Computed values

| formula | symmetry | case | functional | remark | result | measured |
|---|---|---|---|---|---|---|
| Al₄Cr₆Te₁₅Zn₂ | No. 157 | - | r²SCAN+rVV10 | - | area-normalized exfoliation energy 15.4 meV Å⁻² | - |
| Mn₂O₇Se | No. 147 | - | r²SCAN+U+rVV10 | the magnetic order is undecided | maximum on-site magnetic moment 2.52 Bohr magnetons; volume magnetization μ_0M 0.58 T; lowest energy among non-FM spin configurations, referenced to FM 0.0 meV per magnetic atom | - |
| (100)-oriented N₁₆Si₁₁Ti surface | No. 6 | - | DFT-r2SCAN | - | surface energy 2.44 J/m2 | - |
| F₅KSb | No. 1 | - | r²SCAN+rVV10 | - | calculated minimum direct band gap 4.15 eV | - |
| KLiDy2Mo4O16 | C2/c | - | r²SCAN+rVV10 | - | density ρ 5.46 g/cm³; energy relative to competing phases -13 meV/atom | - |
| Be₂MgN₂ | No. 164 | - | DFT-HSE06 | - | calculated minimum direct band gap 6.60 eV | - |
| NaFe(CO3)(SeO3) | R3 | (10-17) surface | r²SCAN+U | - | surface energy 0.31 J/m2 | - |
| N₈Sr₂Zr₅ | No. 8 | - | DFT-r2SCAN | - | formation energy per atom -1.67 eV/atom | - |
| Mg₂₇Se₂₆Te | No. 216 | - | HSEsol | - | density ρ 3.34 g/cm³; energy relative to competing phases 32 meV/atom | - |
| Be₃N₂ | No. 224 | - | DFT-r2SCAN | - | volume 6.7 Å³/atom | Be3N2 (Ia-3): volume = 6.75 Å³/atom (diffraction) |
| (100)-oriented Ca₄Li₁₀NaNbS₂₀Si₄ surface | No. 23 | - | r²SCAN+rVV10 | - | IE (semilocal DFT) 6.67 eV; semilocal electron affinity χ = E_vac − E_C 4.75 eV | - |
| KLi₂O₂Rb | No. 129 | - | r²SCAN+rVV10 | - | bulk modulus B_0 37 GPa | - |
| double perovskite Ba₂InNbO₆ | - | - | DFT-HSE06 | - | calculated E_gap 5.20 eV | - |
| Au₁₂C₂₅V₃₆ | No. 157 | - | DFT-r2SCAN | - | total magnetic moment per atom 0.00 μ_B/atom | - |
| Gd2Zr2O7 | Ama2 | - | DFT-r2SCAN | - | bulk modulus B_0 162 GPa | Gd2Zr2O7 (Fd-3m): bulk modulus = 174 GPa (ultrasonic pulse-echo) |
| Cl₂Hf | No. 194 | start: r²SCAN | G0W0@r²SCAN | - | lowest direct QP gap from one-shot GW starting from r2SCAN 2.41 eV; E_g,dir − E_g (G0W0 on r2SCAN) 0.90 eV | - |
| CsNdTe₂ | No. 227 | - | vdW-DF-cx | 4f levels left out | calculated E_gap 0.99 eV | - |
| (110)-oriented CoRuSc₂ surface | No. 225 | - | DFT-r2SCAN | - | surface energy 1.96 J/m2 | - |
| ZnAl2As2Te | Pca21 | - | HSE06 with spin-orbit coupling where it matters, at 300 K | - | HSE06 hole DOS mass 0.53 m_e | - |
| C₁₂Hf₆KO₆RbTi₉ | No. 188 | - | DFT-r2SCAN | with most of the surface rearranged | elongation of the equilibrium crystal shape 1; particle flatness (Wulff model) 6.23; surface area fraction of the dominant form on the equilibrium crystal shape 77 %; ⟨γ⟩_Wulff 0.89 J/m2; E_f of a 5 nm nanoparticle -1.494 eV/atom; particle sphericity from the Wulff construction 0.56 | - |
| (021)-oriented B₃CSc₂ surface | No. 69 | - | DFT-r2SCAN | - | surface energy 2.36 J/m2 | - |
| NbNiO₆Sr₂ | No. 87 | neutral oxygen vacancy (V_O) | r²SCAN+U | - | change in net magnetic moment per vacancy 2 Bohr magnetons | - |
| Bi₁₂O₂₈PdTa₂W | No. 1 | - | DFT-HSE06 | - | calculated band gap in the presence of spin-orbit coupling 1.94 eV; density ρ 9.14 g/cm³; energy relative to competing phases 39 meV/atom | - |
| Co2BeSi | Fm-3m | - | DFT-r2SCAN | - | shear modulus G 137 GPa; elastic modulus 346 GPa | - |
| CaPbS2 | Cmmm | - | r²SCAN+rVV10 | - | density ρ 5.24 g/cm³; energy relative to competing phases 23 meV/atom; cohesive energy 4.42 eV/atom | - |
| TiTaB2 | Amm2 | interstitial H | DFT-r2SCAN | in a cell of 16 atoms | binding energy E_b of one inserted H atom 0.08 eV; V(host + one H atom) − V(host) 1.6 Å3 | - |
| LaYSiPoO4 | Pbcm | - | DFT-r2SCAN | - | formation energy per atom -3.12 eV/atom | - |
| LiBa4BiTe3 | Pnma | (021) surface | r²SCAN+rVV10 | - | surface energy 0.56 J/m2 | - |
| In₂LiNaTe₄ | No. 166 | - | r²SCAN+rVV10 | - | shear modulus G 23 GPa; elastic modulus 56 GPa | - |
| CaMgGaTaO6 | Pc | - | DFT-r2SCAN | - | formation energy per atom -2.88 eV/atom | - |
| Ca₃Ni₂O₂₁P₆V | No. 2 | - | r²SCAN+U | the magnetic order is undecided | maximum on-site magnetic moment 2.29 Bohr magnetons; volume magnetization μ_0M 0.03 T; lowest energy among non-FM spin configurations, referenced to FM -2 meV per magnetic atom | - |
| HoP₂Rh₂ | No. 139 | - | DFT-r2SCAN | 4f moments left out; the magnetic order is undecided | maximum on-site magnetic moment 0.29 Bohr magnetons; volume magnetization μ_0M 0.00 T; magnitude of the spin polarization at the Fermi level 0.00 %; lowest energy among non-FM spin configurations, referenced to FM -1 meV per magnetic atom | - |